hexagonal antiperovskite LiBa3N was studied in r2SCAN+rVV10, where its current spin polarisation (positive for majority spin) equals 12 %, its root mean square Fermi velocity equals 4.16 10⁵ m/s, its minimum plasma frequency over all directions equals 2.35 eV, its ρλ equals 31.7 10⁻¹⁶ Ω m², its ρ × λ (best axis) equals 29.6 10⁻¹⁶ Ω m² and its product of bulk resistivity and mean free path along the least favourable axis equals 36.9 10⁻¹⁶ Ω m².
Zn3Al4Zr3N10 in R3m was studied in r2SCAN, where its atomic volume equals 11.6 Å³ per atom.
Within r2SCAN+rVV10, for the best-conducting or the mean polarisation, PbTa2Te4 in R-3m is found to have an energy ħω_pl of the lowest plasma resonance (highest-conductivity or mean polarisation) of 17.50 eV.
Within G0W0@r2SCAN, SeO2 in Ama2 (start: r²SCAN) is found to have a min. Eg^dir (G0W0, r2SCAN start) of 5.95 eV and a ΔEg (direct minus fundamental, G0W0 from r²SCAN) of 0.33 eV.
Within r2SCAN, Heusler Ni2TiAl is found to have a ρ(300 K) for 8 nm × 8 nm wire from r2SCAN of 48.3 micro-ohm cm.
Within HSE06, RbKZnPb in P21/m is found to have a calculated minimum direct band gap of 0.81 eV.
Within perturbation theory (r2SCAN), AgScSe2 in R-3m (temperature: 600, bands: hse06, carriers: electrons, doping: 19) is found to have an electronic relative permittivity εel provided to AMSET of 9.3.
Measurements on BaZnPF (P4/nmm) find a volume of 20.42 Å³/atom (293 K, diffraction). BaZnPF in P4/nmm was studied in r2SCAN, where its atomic volume equals 20.4 Å³ per atom.
Within PBEsol with the coupling to phonons, Na2PtAg3 in R-3m is found to have a γ of 4.28 mJ/(mol K²).
Within r2SCAN, Ca3Ir4Al4 in I-43m is found to have an atomic volume of 20.1 Å³ per atom.
Experimentally, AgBr (Fm-3m) has an electronic permittivity of 4.6 (table mostly at 300 K). CsCl-type AgBr was studied in r2SCAN, where its clamped-ion dielectric permittivity ε(∞) equals 5.83, its wavenumber of the softest optical phonon equals 35 cm⁻¹, its frequency of the highest optical mode at the Γ point (LO–TO splitting included) equals 109 cm⁻¹ and its Ag vibrational wavenumber (in phase with its own images) equals 45 cm⁻¹.
Within r2SCAN, SrCo2Ga3Al6 in P6/mmm is found to have a mass density of 4.61 g/cm³, an energy relative to the most stable decomposition products of 68 meV/atom, a cohesive energy per atom of 3.80 eV per atom and a density of states at the Fermi level of 0.14 per eV per atom.
Zr2Si3Te in Cmcm was studied in r2SCAN+rVV10, where its formation energy equals -0.80 eV per atom.
GeNb2O6 in Cc was studied in r2SCAN with independent particles and HSE06's gap, where absorption reaches 1 per μm (remark: by direct transitions alone, 0.06 eV above the indirect gap), where its E(α = 1 μm⁻¹) equals 2.75 eV.
KIrO3 in Pm-3m was studied in r2SCAN, where its energy width ΔE of the transparent range above the lowest plasmon resonance equals 0.01 eV, its width of the photon-energy interval showing hyperbolic behaviour equals 0.00 eV, its chroma √(a*² + b*²) equals 18, its lightness L* equals 68, its CIELAB a* equals -8 and its CIE b* equals -16.
Within HSE06, YAlH6 in R-3m is found to have a calculated E_gap of 3.09 eV.
Within PBE, K2Au3Ge5 in Ibam is found to have a mass density of 7.50 g/cm³, an energy relative to the most stable decomposition products of 44 meV/atom, a cohesive energy per atom of 3.13 eV per atom and a density of states at the Fermi level of 0.37 per eV per atom.
Na3PO4 in P-43n was studied in r2SCAN, where its calculated E_gap equals 4.60 eV.
Within scattering in proportion to the density of states in r2SCAN with spin-orbit coupling, CsPbSb in Cmc21 (temperature: 600, doping: 20) is found to have a S (n-type, 10²⁰ cm⁻³, 600 K, τ ∝ 1/DOS) of -175 μV/K and a thermopower at p = 10²⁰ cm⁻³ and T = 600 K with a scattering rate proportional to the density of states of 117 μV/K.
Within Boltzmann equation in r2SCAN, with Rb's mass set to 23, Rb2PoO3 in P21/c (temperature: 300, mass of: Rb, mass: 23.0) is found to have an average lattice thermal conductivity at room temperature (BTE, r2SCAN) with the atomic mass of one element changed of 1.11 W/(m K), a largest principal value of the r2SCAN BTE lattice thermal conductivity tensor at room temperature with the mass of one element artificially altered of 1.23 W/(m K), a lattice thermal conductivity along the least conductive direction at room temperature (BTE, r2SCAN, one element's atomic mass modified) of 0.91 W/(m K), a ratio of maximum to minimum directional lattice thermal conductivity at room temperature from the Boltzmann transport equation with r2SCAN and an altered atomic mass for one element of 1.35, a mean phonon thermal conductivity of the isotopically pure crystal at room temperature from the Boltzmann transport equation in r2SCAN, with the mass of one element altered of 1.12 W/(m K) and a mean fractional linewidth ⟨Γ/ω⟩ at room temperature from the phonon BTE (r2SCAN, one element assigned a different mass) of 4.5 %.
ordered GaSb0.5P0.5 in P-4m2 was studied in HSE06 (remark: without LO-TO splitting), where its highest Γ-point phonon frequency equals 331 cm⁻¹.
Within r2SCAN+rVV10, NaAlSi in P4/nmm is found to have a width of the photon-energy interval showing hyperbolic behaviour of 0.12 eV, a chroma √(a*² + b*²) of 10, a lightness L* of 71, a CIELAB a* of 1, a CIE b* of -10 and a smallest principal plasma frequency ħω_p of 0.27 eV.
Li6Co7Al16 in Fm-3m was studied in r2SCAN, where its formation energy equals -0.34 eV per atom.
Within PBE, Ti3Mo in Fm-3m is found to have a mass density of 6.00 g/cm³, an energy relative to the most stable decomposition products of 51 meV/atom, a cohesive energy per atom of 5.53 eV per atom and a density of states at the Fermi level of 1.76 per eV per atom.